Calculated properties

| Formula | Symmetry | System | observed | Method | Result |
|---|---|---|---|---|---|
| Cs4RbKSb2 | P-62m | on the lattice of Cs4RbKBi2 | - | GGA-PBEsol | calculated smallest direct gap 0.339 eV |
| Ga2SeS | P-3m1 | - | - | LDA | calculated smallest direct gap 1.165 eV |
| rhombohedral Bi2Te3 | R-3m | - | smallest direct gap = 0.18 eV, hole mass = 0.21 m_e (300 K) | HSE06+D3 | calculated smallest direct gap 0.797 eV; hole mass (harmonic mean over directions) 0.158 m_e |
| monoclinic Y2O3 | - | +4.5% biaxial strain in the (010) plane, other dimensions held | unstrained Y2O3 (cubic bixbyite, Ia-3): optical gap = 5.71 eV (powder, diffuse reflectance) | evGW0@PBEsol | calculated smallest direct gap 5.583 eV |
| PtSSe | P6_3mc | on the lattice of HfSSe | - | revPBE0 | calculated smallest direct gap 2.518 eV |
| Ag2CdSiS2Se2 | C2 | -1.6% uniaxial strain along [010] | - | HSE06 | calculated smallest direct gap 1.865 eV; hole mass (harmonic mean over directions) 0.983 m_e; energy relative to the unstrained cell 0.655 meV/atom; uniaxial stress, positive in tension -0.506 GPa |
| BaCaAl4Se4Te4 | C222 | -0.75% uniaxial strain along [010] | - | GLLB-SC | calculated smallest direct gap 4.182 eV |
| Si2H7NS | Cc | - | - | HSE06 | calculated smallest direct gap 4.007 eV |
| cubic double perovskite Ba2BiTaO6 | - | at 10 GPa | Ba2BiTaO6 (R-3): band gap = 3.2 eV (film, 40 nm, optical absorption) | HSE06 | calculated smallest direct gap 3.472 eV; hole mass (harmonic mean over directions) 0.338 m_e |
| SnTeS4 | P2/m | - | - | N12 | calculated smallest direct gap 1.284 eV |
| InGaSSe | R3m | +0.8% biaxial strain in the (0001) plane | - | HSE06+D3 | calculated smallest direct gap 1.418 eV; energy relative to the unstrained cell 0.949 meV/atom; mean in-plane stress, positive in tension 0.818 GPa |
| InAlP2 | P3m1 | - | In0.5Al0.5P (zincblende random alloy, F-43m): smallest direct gap = 2.6 eV (film, low-temperature optical absorption) | GW (G0W0@HSE06) | calculated smallest direct gap 2.719 eV |
| alpha-BiFeO3 | - | +1.8% shear strain between [0001] and [11-20] | unstrained BiFeO3 (R3c): ordered moment = 3.75 μB (for Fe) | LC-ωPBE | calculated smallest direct gap 8.577 eV; largest spin moment on one atom 4.078 μB |
| C15H26O3S | P1 | - | - | evGW0@r2SCAN | calculated smallest direct gap 7.491 eV |
| rock-salt YN | - | -0.5% biaxial strain in the (111) plane | unstrained YN (Fm-3m): smallest direct gap = 1.45 eV (powder, optical absorption edge) | r²SCAN | calculated smallest direct gap 0.949 eV |
| K2S3 | Cmc2_1 | +0.8% uniaxial strain along [100] | - | GW (G0W0@r2SCAN) | calculated smallest direct gap 3.279 eV |